Calculated properties

| compound | symmetry | case | functional | calculated smallest direct gap [eV] | experiment |
|---|---|---|---|---|---|
| monoclinic strontium selenite(100) | #11 | 16.9-Å-thick slab | DFT-LDA | 3.780 | - |
| monoclinic AuCsSe3(110) | #15 | 11.0-Å-thick slab | HISS | 2.684 | - |
| Cd4HgS4Te | Cm | (010) surface, 8.4 Å film | HISS | 2.626 | - |
| Ca2AgAuAs2 | P-6m2 | (11-20) surface, 4.4 Å film | r²SCAN+SOC | 0.886 | - |
| orthorhombic BeS2Zn | #31 | - | HSE06 hybrid DFT | 3.896 | - |
| monoclinic As4Ba3In2 | #12 | - | HISS+SOC | 1.032 | - |
| AgCuTl2Cl6 | I4/mmm | (100) surface, 6.9 Å film | DFT-LDA | 0.510 | - |
| monoclinic S4Se2TiZr2 | #8 | - | rVV10 | 0.465 | - |
| orthorhombic distrontium stannate | #64 | - | DFT-LDA | 3.082 | optical gap 4.6 eV (roughly, at an unstated temperature, by optical absorption) |
| orthorhombic Pd2S3 | #59 | - | HSE06+D3 | 1.317 | - |
| trigonal FrH3K2(11-20) | #164 | 8.3-Å-thick slab | HSE03 | 2.970 | - |
| orthorhombic FH3K2Mg(100) | #71 | 9.9-Å-thick slab | DFT-LDA | 3.266 | - |
| stishovite (SiO2) | P42/mnm | (100) surface, 8.4 Å film | HSEsol | 6.760 | bulk SiO2 (P42/mnm): optical gap 8.75 eV (single crystal, 290 K, optical absorption threshold) |
| orthorhombic BeGeN2 | #33 | - | r²SCAN+rVV10 | 4.131 | BeGeN2 (Pmc21): band gap 4.9 eV (powder, diffuse reflectance) |
| tetragonal stannic sulfide | #122 | - | sX-LDA | 2.636 | SnS2 (CdI2 type (C6), P-3m1): smallest direct gap 2.88 eV (direct transition, optical absorption) |
| CuAsSe2 | Pnma | sheet, 2 layers | HSE12s+SOC | 0.731 | - |
| monoclinic Hf4S10Zr | #12 | - | r²SCAN-L | 1.343 | - |
| Cd2GeSe4 | I-42m | (101) surface, 5.2 Å film | HSE06 hybrid DFT | 3.067 | - |
| CsInBr3 | P-1 | (010) surface, 7.5 Å film | DFT (PBEsol) | 2.836 | - |
| pyroxene CaGe2O6Zn(001) | - | 10.5-Å-thick slab | EV93 | 2.957 | - |
| orthorhombic MoSeTe | #58 | two-dimensional crystal, 1-layer | rVV10 | 1.203 | - |
| NaAlSe2 | C2/c | (010) surface, 13.2 Å film | DFT (PBEsol) | 2.698 | - |
| trigonal Br6CsSbSn(11-20) | #149 | 7.4-Å-thick slab | r2SCAN meta-GGA | 3.112 | - |
| orthorhombic Cs3FH2(001) | #71 | 13.0-Å-thick slab | SCAN+rVV10 | 2.906 | - |